Computed values

orthorhombic perovskite lanthanum gallium oxide / the RPA on the volume (on PBEsol's orbitals) / volume by the RPA 11.84 Å³ per atom [expt.: volume = 11.78 Å³/atom (diffraction)]
LaNaO₆Zr₂ [Imm2] / the RPA on the volume (on PBEsol's orbitals) / volume by the RPA 13.50 Å³ per atom
Li₅NO [R3̄m] / the RPA on the volume (on PBEsol's orbitals) / volume by the RPA 8.43 Å³ per atom
CsRbAt2 [R-3m] / the RPA on the volume (on PBEsol's orbitals) / volume by the RPA 56.09 Å³ per atom
CsGaSnTe₄ [I222] / the RPA on the volume (on PBEsol's orbitals) / volume by the RPA 41.61 Å³ per atom
B₂Li₈O₇ [P1̄] / the RPA on the volume (on PBEsol's orbitals) / volume by the RPA 8.47 Å³ per atom
barium monoselenide [P6₃/mmc] / the RPA on the volume (on PBEsol's orbitals) / volume by the RPA 43.84 Å³ per atom [expt.: BaSe (Fm-3m): volume = 35.94 Å³/atom (diffraction)]
Cs2TeI4Br2 [I4/mmm] / the RPA on the volume (on PBEsol's orbitals) / volume by the RPA 41.59 Å³ per atom